Formula; Symmetry; Functional; Average volume per atom [Å³ per atom]; experiment
Ba4Pt2Br; R-3m; r2SCAN+rVV10; 39.0; -
orthorhombic RuB2; -; r2SCAN meta-GGA; 9.0; volume 8.97 Å³/atom (diffraction)